DFT results

PBE gives BaSrHf2O6 (P4/mmm) (-1.6% biaxial strain in the (110) plane) a theoretical band gap of 3.60 eV.

PBE gives rock-salt PbTe (Fm-3m) (remark: doubtful) a mean clamped-ion dielectric constant of 26.95 and a directionally averaged long-wavelength refractive index of 5.192. When PbTe (Fm-3m) is measured, the electronic permittivity is 32.8 and the refractive index is 5.5 (infrared, over 3.5-40 um).

GLLB-SC predicts that PbSnSTe (R3m) has a theoretical band gap of 0.40 eV.

PBE+D3(BJ) predicts that MoSSe (P63mc) has a B_0 of 60 GPa.

GW (G0W0 from PBE) predicts that 2H-tungsten(IV) sulfide (P63/mmc) (+1.5% biaxial strain in the (0001) plane) has a theoretical band gap of 1.34 eV. Measurements on unstrained WS2 (2H, P63/mmc) find a band gap of 1.35 eV.

PET-MAD-S 1.6 (machine-learned potential) gives 18R-zinc monosulfide a volume of 19.6 Å³/atom. Measurements on ZnS (8-layer polytype, P63mc) find a volume of 19.71 Å³/atom (diffraction).

PBEsol gives tetragonal W3MoO12 (P4) (+1% biaxial strain in the (001) plane) an a-axis lattice constant of 5.293 angstrom, a unit-cell parameter c of 7.863 angstrom, a density of 6.329 g/cm^3, an avg. NN distance r_NN of 1.829 angstrom, a d_min(Mo–first shell) of 1.736 angstrom and a maximum distance from Mo to its first-shell neighbors of 1.896 angstrom.

r²SCAN predicts that orthorhombic LaIn2 (Imma) has a volume of 28.5 Å³/atom.

AM05 gives hexagonal WSiC2 (P63mc) a volume of 11.6 Å³/atom.

optB86b-vdW predicts that Lu3InN4 (I4/mmm) has a hole eff. mass (directional harmonic avg.) of 0.304 m₀.

LDA gives ZnO (F-43m) (-3% biaxial strain in the (110) plane) a minimum optical phonon frequency ω_min at the Γ point (imaginary modes negative) of 428.0 cm-1.

PBE gives orthorhombic lead zirconate titanate 50/50 (Pmm2) (remark: doubtful: it includes the strain energy of another functional's geometry) a formation energy from the elements of -2.37 eV atom⁻¹.

PBE predicts that rhombohedral AgNbS3 (R3) (R3 order with 50% unlike pairs) (remark: doubtful: it includes the strain energy of another functional's geometry) has an E − E(R3c ordering) of -41.89 meV atom⁻¹.

PET-OMAD-S (machine-learned potential) gives orthorhombic Sn3S2Se (Immm) a volume of 24.5 Å³/atom.

PBEsol predicts that orthorhombic Fe2OSe (Cmmm) (+1% biaxial strain in the (001) plane) has a volume of 13.2 Å³/atom.

PBE+D3(BJ) gives monoclinic indium(II) selenide a m_e* of 0.20 m₀. Measurements on InSe (phase not stated) find an electron mass of 0.143 m_e.

r²SCAN gives orthorhombic Ga2TeS (Fmmm) (at 3 GPa) an a-axis lattice constant of 6.356 angstrom, a b of 10.69 angstrom, a unit-cell parameter c of 10.99 angstrom, a density of 5.324 g/cm^3, an avg. NN distance r_NN of 2.594 angstrom and a d_min(S–first shell) of 2.293 angstrom.

revPBE gives orthorhombic Mg3HgO4 (Cmmm) (-2.25% biaxial strain in the (100) plane) a theoretical minimum direct band gap of 1.196 eV.

rVV10+SOC gives trigonal Mg3Hg2ZnS6 (P3m1) a formation energy from the elements of -1.00 eV atom⁻¹.

LDA predicts that rhombohedral PbHgTe2 (R-3m) has a formation energy from the elements of -0.27 eV atom⁻¹.

PET-OMat-S (machine-learned potential) predicts that monoclinic W3Ag (P2/m) (-3% uniaxial strain along [010]) has a volume of 16.4 Å³/atom.

PET-OMAD-S (machine-learned potential) gives tetragonal Zr2Ge2SeS (P4mm) a formation energy from the elements of -1.20 eV atom⁻¹.

PBEsol gives monoclinic CdHg2Te3 (C2) (+0.75% uniaxial strain along [100]) a maximum distance from Cd to its first-shell neighbors of 2.917 angstrom and an average lateral strain of -0.222 %.

WC gives orthorhombic TiZrO4 (Cmmm) a formation energy from the elements of -3.44 eV atom⁻¹. When TiZrO4 (Pbcn) is measured, the formation enthalpy is -2024.1 kJ/mol (298 K).

PBE+D3(BJ) gives VSnSe4 (P-3m1) a volume of 22.4 Å³/atom.

r²SCAN gives trigonal Li2ThN2 (P-3) (at 6 GPa) a ΔV/V of -4.581 %.

PET-OMat-S (machine-learned potential) predicts that thortveitite-type Mg2As2O7 (C2/m) (+2% uniaxial strain along [100]) has a volume of 12.4 Å³/atom. In the lab, unstrained Mg2As2O7 (C2/m) shows a volume of 11.77 Å³/atom (diffraction).

vdW-DF2 gives hexagonal boron antimonide (P63/mmc) a volume of 26.9 Å³/atom.

HSE06@PBE gives rhombohedral Li7NbO6 (R3) (+2% biaxial strain in the (0001) plane, other dimensions held) a theoretical minimum direct band gap of 6.019 eV.

PBE+U gives rhombohedral Tl5CoF8 (R-3m) a volume of 22.6 Å³/atom.

WC predicts that orthorhombic hafnium titanate (Pmn21) has a theoretical minimum direct band gap of 3.476 eV.

PBE gives rhombohedral Hf2W2C3 (R-3m) (+0.5% uniaxial strain along [0001]) an a-axis lattice constant of 3.163 angstrom, a unit-cell parameter c of 31.09 angstrom, a density of 14.07 g/cm^3, an avg. NN distance r_NN of 2.197 angstrom, a d_min(W–first shell) of 2.167 angstrom and a maximum distance from W to its first-shell neighbors of 2.261 angstrom.